Calculated properties

compound	space group	case	method	remark	result	observed
MgZn₂Se₃	I4̄m2	-2% biaxial strain in the (001) plane	DFT (r2SCAN)	-	lattice constant a 3.984 Å; lattice constant c 17.73 Å; density 4.627 g/cm³; mean distance to the nearest neighbour 2.466 Å; shortest distance from Mg to its first shell of neighbours 2.540 Å; longest distance from Mg to its first shell of neighbours 2.540 Å	-
Hf₃FeRh₂	P4/mmm	-	DFT (r2SCAN)	without LO-TO splitting	highest zone-center phonon 201 cm⁻¹	-
Ti₂TaAl₅	I4/mmm	-	PET-OMAD-S (machine-learned potential)	without LO-TO splitting	highest zone-center phonon 334 cm⁻¹	-
ScNbO₄ (scandium orthoniobate)	Cmc2₁	+2.4% biaxial strain in the (001) plane, other dimensions held	hybrid DFT (HSE06)	-	calculated band gap 4.45 eV	unstrained ScNbO4 (monoclinic wolframite-type, P2/c): band gap = 4.8 eV (powder, UV-vis diffuse reflectance)
AcCuOTe	P4/nmm	+2% biaxial strain in the (001) plane	r2SCAN+D4	-	energy relative to the unstrained cell 6.239 meV/atom; mean in-plane stress, positive in tension 2.281 GPa	-
Pd2PtCu	P4/mmm	on the lattice of Pd2PtAu	hybrid DFT (HSE06)	-	calculated band gap 0.00 eV	-
SrCuNiP2	I-4m2	-	optB88-vdW	-	calculated band gap 0.00 eV	-
Cs₅AuO₂Te	P4/mmm	-	DFT (r2SCAN)	-	volume 39.0 Å³ per atom	-
NiMoO₃	R3̄	+2% biaxial strain in the (0001) plane	DFT (r2SCAN)	-	volume 10.4 Å³ per atom	-
Au4Sn3GeAs4	P1	-	DFT-LDA	doubtful: it includes the strain energy of another functional's geometry	formation energy -0.06 eV per atom	-
Ag₅Sn	P6̄2m	-	r2SCAN+rVV10	-	density of states within about 0.2 eV of the Fermi level 0.303 states/eV per atom	-
SrZnInAl2	Imm2	on the lattice of SrZnInGa2	DFT (PBEsol)	-	phonon-limited resistivity at 300 K 14.3 μΩ cm	-
AlGa2NAs2	Imm2	-	hybrid DFT (HSE06)	-	calculated smallest direct gap 0.315 eV; hole mass (harmonic mean over directions) 0.134 m_e	-
SrCaSb	I4/mmm	at 2 GPa	BEEF-vdW	without LO-TO splitting	highest zone-center phonon 217 cm⁻¹	-
MgZn₇S₆Se₂	P3m1	-	DFT (r2SCAN)	-	density 4.168 g/cm³; mean distance to the nearest neighbour 2.353 Å; lattice constant a 3.881 Å; lattice constant c 25.43 Å; mean distance from the Mg site to its 4 nearest neighbours 2.416 Å	-
Y4AsSbBi2	P2/m	on the lattice of Sc4AsSbBi2	rev-vdW-DF2	-	calculated band gap 0.00 eV	-